| Formula | Symmetry | Case | Theory | Remark | Result | measured |
|---|---|---|---|---|---|---|
| 2H-Si | - | +1% [11-20] uniaxial strain | PBEsol | - | transverse speed of sound in a polycrystal 5.109 km/s; elastic Debye temperature 619.2 K | unstrained Si (Fd-3m): transverse speed of sound 5.5 km/s; unstrained Si (diamond, Fd-3m): Debye temperature 650 K (0 K) |
| titanium palladium silicide TiPdSi | F-43m | - | PET-OMAD-S (machine-learned potential) | - | volume 16 Å³ per atom | - |
| titanium molybdenum nitride TiMoN | I4_1md | - | PBEsol | without LO-TO splitting | highest zone-center phonon 637 cm⁻¹ | - |
| fluorite-type AuAl2 | - | - | PBE+D3 | - | calculated band gap 0.0 eV | band gap 0 eV (a metal, no gap) |
| otavite (CdCO3) | - | - | PBEsol | - | volume 11 Å³ per atom | volume 11.39 Å³/atom (diffraction) |
| rhombohedral Sb | R-3m | biaxially strained by -1% in the (0001) plane | PBEsol | without LO-TO splitting | highest zone-center phonon 136 cm⁻¹ | unstrained Sb (rhombohedral beta-phase (grey arsenic type), R-3m): highest zone-centre phonon 149.2 cm⁻¹ (Raman spectroscopy) |
| Sc-Au-Al compound ScAu2Al | Fm-3m | - | PET-OMAD-S (machine-learned potential) | - | shear modulus (Hill average) 25.82 GPa; Young's modulus (Hill average) 72.22 GPa; elastic constant C11 139.9 GPa; elastic constant C12 107.7 GPa; elastic constant C44 35.45 GPa; Poisson's ratio (Hill average) 0.398 | - |
| Cs2TeI6 | Fm-3m | at 0.5 GPa | r2SCAN | - | lowest optical phonon at the zone centre (negative if imaginary) 15.50 cm⁻¹ | - |
| lithium indium oxide LiInO2 | I4_1/amd | - | PBEsol | - | lattice constant a 4.327 Å; lattice constant c 9.253 Å; density 5.896 g/cm³; mean distance to the nearest neighbour 2.168 Å | a = 4.3, c = 9.32 Å (tetragonal α-LiFeO2 structure) |
| mercury magnesium selenide HgMgSe2 | R3m | - | PBEsol | - | density 5.771 g/cm³; mean distance to the nearest neighbour 2.598 Å; lattice constant a 4.293 Å; lattice constant c 20.71 Å; mean distance from the Mg site to its 4 nearest neighbours 2.583 Å | - |
| AlB2P2As | I-4m2 | - | PET-OMAD-S (machine-learned potential) | - | elastic constant C44 87.09 GPa; Poisson's ratio (Hill average) 0.250; Vickers hardness (empirical estimate) 10.95 GPa; longitudinal speed of sound in a polycrystal 7.957 km/s; transverse speed of sound in a polycrystal 4.595 km/s; elastic Debye temperature 616.5 K | - |
| B2 CoAl | Pm-3m | - | PET-OMat-S (machine-learned potential) | - | volume 12 Å³ per atom | - |